Computed values

DFT (PBEsol) gives Ga3AlP2As2 [No. 156] a V/N of 21.4 Å^3/atom. SevenNet-0 (machine-learned potential) predicts that In2ScAlN4 [No. 160] (+1% (0001) biaxial strain) has a V/N of 11.7 Å^3/atom. MACE-MPA-0 (machine-learned potential) predicts that Ni2Cu3 [C2/m] (-1% biaxial strain in the (001) plane) has a V/N of 11.4 Å^3/atom. PET-OMat-S (machine-learned potential) gives K [No. 166] a V/N of 73.5 Å^3/atom. In the lab, K (Im-3m) shows a volume of 75.62 Å³/atom (diffraction). RPBE gives Hg5S4Se [No. 119] a V/N of 29.4 Å^3/atom. DFT-LDA gives Cd3SSeTe [P3m1] (+3% biaxial strain in the (0001) plane) a V/N of 28.6 Å^3/atom. MACE-MPA-0+D3(BJ) (machine-learned potential) gives Al4PAs2Sb [No. 156] a V/N of 23.4 Å^3/atom. PET-MAD-S 1.6 (machine-learned potential) predicts that Cs2SnGeCl6 [No. 123] (under 8 GPa pressure) has a V/N of 26.3 Å^3/atom. r2SCAN meta-GGA gives Cd2SSe [No. 24] a V/N of 27.1 Å^3/atom. PET-MAD-S 1.6 (machine-learned potential) gives Ti7Nb [No. 229] a V/N of 17.4 Å^3/atom. PET-OMAD-S (machine-learned potential) predicts that SnGeSi [No. 156] has a V/N of 25.5 Å^3/atom. MACE-MPA-0 (machine-learned potential) predicts that VWC2 [No. 25] (-1.5% (001) biaxial strain) has a V/N of 9.7 Å^3/atom. rev-vdW-DF2 gives TaNbS4 [No. 187] a V/N of 18.9 Å^3/atom. DFT-LDA gives GeBiSbS4 [No. 160] a V/N of 22.5 Å^3/atom. DFT (PBE) gives CoNi4Si10 [No. 71] a V/N of 13.2 Å^3/atom. SevenNet-0 (machine-learned potential) gives CuTlO2 [No. 123] (at 12 GPa, starting from the P4/mmm structure) a V/N of 11.7 Å^3/atom.